Calculated properties

HfSnTe3S (Pm) by DFT-LDA => average volume per atom 28 Å³ per atom
TaTiP₂ (P4/mmm, #123) by DFT-LDA => average volume per atom 15 Å³ per atom
Zr₂Ag (I4/mmm, #139) by GGA-PBEsol => average volume per atom 21 Å³ per atom [expt.: volume = 21.08 Å³/atom (diffraction)]
In₃NAs₂ (I4̄m2, #119) by GGA-PBEsol => average volume per atom 23 Å³ per atom
V₄Co₄SnSi₃ (P4̄3m, #215) by PET-OMat-S (machine-learned potential) => average volume per atom 14 Å³ per atom
wolframite-type zinc tungstate by GGA-PBE => average volume per atom 11 Å³ per atom [expt.: volume = 11.03 Å³/atom (diffraction)]
HfTi₂VO₈ (P2/m, #10) by GGA-PBEsol => average volume per atom 11 Å³ per atom
TaV₄WC₆ (P6̄, #174) by PET-OMat-S (machine-learned potential) => average volume per atom 10 Å³ per atom
ZrTe (P-6m2) by PET-MAD-S 1.6 (machine-learned potential) => average volume per atom 24 Å³ per atom [expt.: volume = 23.68 Å³/atom (diffraction)]
Fe₃InC (Pm3̄m, #221) by MACE-MPA-0 (machine-learned potential) => average volume per atom 12 Å³ per atom
Ni₃PtGe₂Si₂ (Pm, #6) by PET-OMat-S (machine-learned potential) => average volume per atom 14 Å³ per atom
ordered Hf₀.₇₅Zr₀.₂₅O₂ (I4̄2m, #121) by SevenNet-0 (machine-learned potential) => average volume per atom 11 Å³ per atom
InGa3O6 (R3) by GGA-PBEsol => average volume per atom 10 Å³ per atom
Ta₃Nb₂Si₄C (Imm2, #44) by GGA-PBEsol => average volume per atom 15 Å³ per atom
ordered Sc₀.₅Al₀.₅N (P4/mmm, #123) by GGA-PBEsol => average volume per atom 10 Å³ per atom
TiW (P2₁/m, #11) by PET-MAD-S 1.6 (machine-learned potential) => average volume per atom 16 Å³ per atom
Pd (Fm-3m) by EAM (force field) => average volume per atom 15 Å³ per atom [expt.: volume = 14.75 Å³/atom (diffraction)]
GeSiO4 (P21) by GGA-PBE => average volume per atom 14 Å³ per atom
TaNbMoWAs₈ (Cm, #8) by GGA-PBEsol => average volume per atom 17 Å³ per atom
orthorhombic strontium hafnate (Pnma, #62) by r2SCAN meta-GGA => average volume per atom 14 Å³ per atom
Sn₂SiGe₃ (Cm, #8) by GGA-PBEsol => average volume per atom 26 Å³ per atom
Bi₂Sb₂Se₃Te₃ (Cm, #8) by PBE+D3(BJ) => average volume per atom 30 Å³ per atom
Al₆PAs₅ (Pm, #6) by GGA-PBEsol => average volume per atom 22 Å³ per atom
C49 hafnium disilicide (Cmcm, #63) by GGA-PBEsol => average volume per atom 16 Å³ per atom [expt.: volume = 16.23 Å³/atom (diffraction)]